Computed values

Al4CuRu [I422], ε_[110] = +1%, uniaxial by PW91 => density of states within about 0.2 eV of the Fermi level 0.512 states/eV per atom
HfO5Sc2 [Cmc21], ε_[100] = -1.2%, uniaxial by WC => energy relative to the unstrained cell 1.190 meV/atom, uniaxial stress, positive in tension -2.388 GPa
Pb2MnCuO4 [P4/mmm] by DFT (PBE) => formation energy -1.09 eV per atom
cubic GeS [Fm-3m] by DFT (r2SCAN) => volume 19.6 Å³ per atom [experiment: GeS (Pnma): volume 20.48 Å³/atom (diffraction)]
Ga2AlP3 [Imm2] by PET-OMat-S (machine-learned potential) => volume 20.9 Å³ per atom
CSTa2 [R-3m], (10-10) in-plane biaxial strain of -3.6% by DFT (r2SCAN) => density of states within about 0.2 eV of the Fermi level 0.389 states/eV per atom, mean Fermi velocity 5.402 10⁵ m/s, energy relative to the unstrained cell 48.31 meV/atom, mean in-plane stress, positive in tension -15.93 GPa
Al2GaN4Sc [P3m1], (0001) in-plane biaxial strain of +1.5% by DFT (PBEsol) => lattice constant a 3.262 Å, lattice constant c 10.25 Å, density 3.947 g/cm³, mean distance to the nearest neighbour 1.935 Å, shortest distance from Ga to its first shell of neighbours 1.973 Å, longest distance from Ga to its first shell of neighbours 1.973 Å
Co6Ge5SiTi [P6mm], ε_[0001] = -0.75%, uniaxial by DFT (PBEsol) => lattice constant a 4.935 Å, lattice constant c 7.561 Å, density 8.256 g/cm³, mean distance to the nearest neighbour 2.395 Å, shortest distance from Co to its first shell of neighbours 2.360 Å, longest distance from Co to its first shell of neighbours 2.563 Å
O4VW [I-4m2], starting from the F222 structure by PBE+U => net magnetic moment 0.43 μB per atom
LiNbO3 [C2/m] by WC => theoretical smallest direct gap 3.699 eV [experiment: LiNbO3 (R3c): smallest direct gap 4.0 eV (single crystal, 298 K, direct transition)]
CHfMoN [R3m] by DFT (PBE) => density of states within about 0.2 eV of the Fermi level 0.393 states/eV per atom, mean Fermi velocity 5.120 10⁵ m/s
Al3As3In2P2 [Cm], ε_[001] = +2.4%, uniaxial by PBE+D3(BJ) => theoretical smallest direct gap 0.878 eV
CIn2O [P4/mmm] by DFT (PBE) (remark: doubtful) => density of states within about 0.2 eV of the Fermi level 0.158 states/eV per atom
Al3Cd2GaS8 [C2], (010) in-plane biaxial strain of +4.5% by DFT (PBEsol) (remark: doubtful) => hole mass (harmonic mean over directions) 0.965 m_e
Se2Zr [P-3m1] by GFN1-xTB (tight binding) (remark: doubtful: it relaxed to a cell whose proportions differ from the given one's by over 8%) => volume 24.4 Å³ per atom
YCI, sheet, +1.5% uniaxial strain along a shortest lattice vector by PET-OMat-S (machine-learned potential) => energy relative to the unstrained cell 1.475 meV/atom, uniaxial stress, positive in tension 1.335 N/m